Calculated properties

| formula | symmetry | case | theory | remark | result | lab value |
|---|---|---|---|---|---|---|
| ordered In0.5Ga0.5S | R3m, No. 160 | sheet, 4L | LDA | doubtful | conduction band minimum below the vacuum level 4.16 eV | - |
| WSeS (tungsten sulfoselenide) | P-3m1, No. 164 | neutral selenium vacancy (VSe) (site 2 of 2), pure-element reservoirs, 36-atom supercell | MS2 | doubtful: it includes the strain energy of another functional's geometry | energy of formation 2.70 eV | - |
| BN | P-6m2 | sheet, 3 layers | r2SCAN | - | E_vac − E_VBM 6.00 eV | - |
| Ba3Al3SiGe2 | R32, No. 155 | (10-10) face, 6.6 Å thick film | PBE | - | computed electronic band gap 0.00 eV | - |
| Zr2SnGeO8 | I-42m, No. 121 | - | PBE | - | hole conductivity effective mass (directional harmonic mean) 2.137 m₀ | - |
| Ti2NbN3 | I4/mmm, No. 139 | vanadium substitutional on niobium, on 1 of 5 sublattice sites | PBEsol | - | substitution energy E_sub 0.00 eV | - |
| Hf4S3TeSe4 | - | sheet | PBEsol | - | E_vac − E_VBM 5.18 eV | - |
| Ti5NiBPb2 | Amm2 | - | PBEsol | - | density of states within about 0.4 eV of the Fermi energy 1.098 states/eV per atom; spin polarisation of the electronic states near the Fermi level -4.31 %; highest spin moment of any atom 0.222 μB | - |
| Mg2Zn3CdO6 | Cm, No. 8 | - | PBE | - | hole conductivity effective mass (directional harmonic mean) 0.637 m₀ | - |
| Na2BrCl | P4/mmm | (110) surface, 14.4 Å film | r2SCAN+D3(BJ) | - | conduction band minimum below the vacuum level 1.39 eV | - |
| pyrochlore silver antimonate | - | phosphorus substitutional on antimony (PSb), on 1 of 8 sublattice sites | HSE06 | - | computed maximum bandgap in the neighbourhood of the Fermi energy 1.805 eV; computed highest occupied to lowest unoccupied eigenvalue gap 1.805 eV | undoped AgSbO3 (Fd-3m): band gap = 2.3 eV (powder, spectroscopic ellipsometry) |
| VMoWNbO8 | Pmmm | - | r2SCAN | doubtful | mass per unit volume 6.978 g cm⁻³; average nearest-neighbor distance 1.965 angstrom; a-axis lattice constant 2.792 angstrom; b lattice parameter 6.813 angstrom; unit-cell parameter c 6.899 angstrom; avg. distance from W to its 6 NNs 1.997 angstrom | - |
| GaAl2BAs4 | Pm, No. 6 | neutral arsenic vacancy (VAs) (site 4 of 4), 32 atoms per supercell | r2SCAN | - | avg. 1NN radial relaxation around the defect (+ outward, − inward) 0.134 angstrom; largest displacement of a host atom 0.648 angstrom | - |
| MnCr2O4 (manganese chromite) | Fd-3m, No. 227 | neutral manganese vacancy (VMn), 28 atoms per supercell | PBE | - | avg. 1NN radial relaxation around the defect (+ outward, − inward) 0.124 angstrom; largest displacement of a host atom 0.125 angstrom | - |
| face-centered cubic rhodium | - | neutral rhodium self-interstitial (Rh_i), pure-element reservoirs, 27-atom supercell | MACE-MPA-0 (machine-learned potential) | - | energy of formation 7.64 eV | - |
| In4Se3S | Cm | - | r2SCAN+D3(BJ) | - | computed electronic band gap 0.94 eV | - |